Calculated properties

Ba4ScCrW2O12 in R-3m / SCAN / calculated E_gap 0.0 eV
Si11As4 in F-43m, (100) surface plane / DFT (r2SCAN) / E_vac − E_VBM 4.9 eV
orthorhombic PbHfO3 in Pbam, temperature: 300 / Boltzmann equation in r²SCAN / directionally averaged lattice contribution to the thermal conductivity at 300 K (DFT, r2SCAN) 1.17 W/mK / r2SCAN BTE phonon thermal conductivity κph in the direction of poorest heat conduction at 300 K 1.10 W/mK / r2SCAN Boltzmann-transport lattice thermal conductivity anisotropy (highest/lowest direction) at 300 K 1.16 / mean relative phonon linewidth at 300 K (r2SCAN) 7.8 % / wave-like tunneling fraction of the lattice thermal conductivity at 300 K from the Boltzmann transport equation with r2SCAN 57.24 %
ScZrN2 in P42/mmc / DFT (r2SCAN) / net spin moment 0.0 Bohr magnetons per atom
CaAg2 in Imma / r²SCAN, for the best-conducting or the mean polarisation (remark: above a zero of ε1 at 3.87 eV that is too damped to count) / lowest plasmon energy (best-conducting or mean polarization) 8.62 eV
FeBe4B in R3m / DFT (r2SCAN) / atomic volume 8 Å^3/atom
RbNiN2 in P4/mmm / DFT (r2SCAN) / ΔHf -0.1 eV per atom
delafossite CuGaO2 in R-3m, temperature: 300 / DFT (r2SCAN) / κL,c(300 K) from DFT (r2SCAN) + phonon BTE 42.72 W/mK / increase in κL from natural abundance to isotopically pure at 300 K in r2SCAN 1.8 %
SnAsP in Pbam / r²SCAN+rVV10 / net spin moment 0.0 Bohr magnetons per atom
Ba5PrCoHf5O18 in R3 / mBJ (remark: 4f levels left out) / calculated minimum direct gap minus fundamental gap with the modified Becke–Johnson potential 0.03 eV
Na2MgNb4O8 in P2/c / hybrid DFT (HSE06) / net spin moment 0.0 Bohr magnetons per atom
ScNi4As2 in P42/mnm / DFT (r2SCAN) / r2SCAN square-wire resistivity ρ (w = 8 nm, T = 300 K) 29.3 uOhm cm
Cu2ZnSnSe2S2 in Fmm2 / hybrid DFT (HSE06) / calculated E_gap 0.8 eV
Na2MgSn in P63/mmc / HSE06+D3 / atomic volume 25 Å^3/atom; vs expt.: volume = 27.85 Å³/atom (293 K, diffraction)
AgAuBr2 in C2/m / HSEsol / calculated E_gap 2.4 eV
BaMgBiH in P4/nmm / DFT (r2SCAN) / ΔHf -0.8 eV per atom